Task: estimate the HSEsol result for CdRh2O4 (Fd-3m).
Answer: theoretical largest energy gap near the Fermi level 2.651 eV and theoretical electronic gap between occupied and empty levels 2.651 eV

Task: estimate the LDA result for a neutral Si vacancy (VSi) (next to 1 Ge and 3 Sn) in Sn3Ge4Si5 (No. 8) (24-atom cell).
Answer: DOS within ~0.4 eV of EF 0.209 states/eV per atom

Q: What does HISS give for MnCoPt2Ni2 (No. 10)?
A: The theoretical band gap is 0.00 eV.

Task: estimate the rMS-RPBEl result for TiTa2V3C3 (P3m1).
Answer: DOS within ~0.4 eV of EF 0.589 states/eV per atom

Q: What does LDA give for the (11-20) surface of Rb2LiRhH6 (P-3m1) (5.9 Å film)?
A: The ionization energy is 4.24 eV.

Q: What does HSE06 give for a (10-11)-oriented film of Mg2LaAs2 (about 10 Å thick (on the ordered crystal's own axes))?
A: The theoretical band gap is 0.00 eV.

Q: What does rVV10 give for Pd3In (P63/mmc)?
A: The DOS within ~0.2 eV of EF is 0.810 states/eV per atom.

Q: What does HSE06 give for a neutral Zn-on-Cr antisite in CrIr2Zn (P4/mmm) (32-atom cell, from the pure elements) (remark: doubtful: it includes the strain energy of another functional's geometry)?
A: The E_f is -0.32 eV.

Q: What does HSE06 give for the (10-10) surface of Y3PdAl3Si2 (P-62m) (17.8 Å film) (remark: doubtful: it includes the strain energy of another functional's geometry)?
A: The E_surf is 1.25 J m⁻².

Q: What does PBEsol give for the (110) surface of Ta2WMn (P4/mmm) (11.0 Å film)?
A: The vacuum work function is 4.77 eV.

Task: estimate the PET-MAD-S 1.6 (machine-learned potential) result for a Se-on-Te substitution (SeTe) in Pt2Bi3Te (No. 147) (1 in 6).
Answer: substitution energy 0.07 eV

Q: What does optB88-vdW give for CdSn2As2(11-20) (No. 166) (8.1 Å film) (remark: doubtful: it includes the strain energy of another functional's geometry)?
A: The E_surf is 0.62 J m⁻².

Q: What does optB88-vdW give for a neutral Li interstitial defect (Li_i) in Ba2HfSe4 (No. 11) (28-atom cell, from the pure elements) (remark: doubtful: it includes the strain energy of another functional's geometry)?
A: The E_f is -0.24 eV.

Task: estimate the MACE-MPA-0 (machine-learned potential) result for Sr4O3 (No. 215).
Answer: bulk modulus B 28 GPa

Q: What does r²SCAN give for the (110) surface of TiMo3 (Fm-3m) (8.8 Å film)?
A: The DOS within ~0.2 eV of EF is 0.929 states/eV per atom.

Task: estimate the MACE-MPA-0 (machine-learned potential) result for a S-on-P substitution (SP) (site 1 of 2) in SrP (No. 189) (1 in 18).
Answer: substitution energy -0.86 eV

Q: What does BEEF-vdW give for La3RhNi2Sn3 (No. 189)?
A: The theoretical band gap is 0.00 eV.

Task: estimate the r2SCAN+D3(BJ) result for In2S5 (No. 12).
Answer: mass density 3.922 g/cm^3, average nearest-neighbour interatomic distance 2.437 angstrom, a-axis length 12.13 angstrom, unit-cell parameter b 3.704 angstrom, unit-cell edge length c 8.821 angstrom and β (conventional cell) 123.6 °

Q: What does PBEsol give for a Fe-on-Mg substitution (FeMg) in geikielite (MgTiO3) (No. 148) (1 in 8)?
A: The substitution energy is 4.15 eV.

Q: What does r²SCAN give for Ta2Al(0 0 1) (No. 141) (19.4 Å film)?
A: The average nearest-neighbour interatomic distance is 2.809 angstrom, the extent of the slab's atomic coordinates along the surface normal is 17.37 angstrom and the minimum nearest-neighbour distance is 2.808 angstrom.

Q: What does HSEsol give for HfZrVS6 (No. 8) (remark: doubtful)?
A: The theoretical band gap is 0.69 eV.

Task: estimate the sX-LDA result for FrSeO2F(0 1 0) (No. 11) (16.5 Å film).
Answer: theoretical minimum direct band gap 4.838 eV

Q: What does r²SCAN give for a neutral Ba interstitial (Ba_i) in BaCu3S3 (No. 148) (28-atom cell)?
A: The DOS within ~0.4 eV of EF is 0.428 states/eV per atom.

Q: What does PBEsol give for a (110) film of HfFeRhAl (about 9 Å thick, with In for the outermost Al)?
A: The vacuum work function is 4.34 eV.

Q: What does rVV10 give for 1T-NbTe2 (P-3m1)?
A: The volume per atom is 28.0 Å³ per atom.
Measurements on NbTe2 (C2/m) find a volume of 26.20 Å³/atom (diffraction).

Task: estimate the LDA result for Au3Ag(11-20) (No. 187) (8.6 Å film) (remark: doubtful: it includes the strain energy of another functional's geometry).
Answer: E_surf 1.61 J m⁻²

Task: estimate the r2SCAN+D3(BJ) result for a Cd-on-In substitution (CdIn) (site 3 of 5) in In5Ga3Se5S3 (No. 8) (20% Cd).
Answer: a-axis length 32.73 angstrom, unit-cell parameter b 3.905 angstrom, unit-cell edge length c 6.756 angstrom, avg. dopant–NN distance (4 neighbors) 2.571 angstrom and ΔV_atom/V_atom -0.419 %

Q: What does HSE06 give for KNbO3 (Amm2)?
A: The electron effective mass is 0.53 m_0.

Q: What does PBEsol give for a Nb-on-Sc substitution (NbSc) (9-fold site) in Sc5Si2Sb (No. 69) (1 in 20)?
A: The substitution energy is 0.61 eV.

Task: estimate the r²SCAN result for LaPd2Zn2 (No. 69).
Answer: a-axis length 5.819 angstrom, unit-cell parameter b 5.832 angstrom, unit-cell edge length c 11.45 angstrom, mass density 8.246 g/cm^3, average nearest-neighbour interatomic distance 2.687 angstrom and mean Zn–neighbor distance (8 nearest neighbors) 2.735 angstrom

Q: What does PET-OMAD-S (machine-learned potential) give for chalcopyrite ZnSiAs2?
A: The GH is 43.70 GPa, the Hill-averaged Young's modulus is 108.8 GPa, the elastic modulus C11 is 111.1 GPa, the elastic modulus C12 is 50.94 GPa, the elastic modulus C13 is 52.00 GPa and the elastic modulus C33 is 108.5 GPa.

Task: estimate the PBEsol result for a Cu-on-Ni substitution (CuNi) in hexagonal perovskite BaNiO3 (1 in 6) (remark: doubtful).
Answer: theoretical largest energy gap near the Fermi level 0.561 eV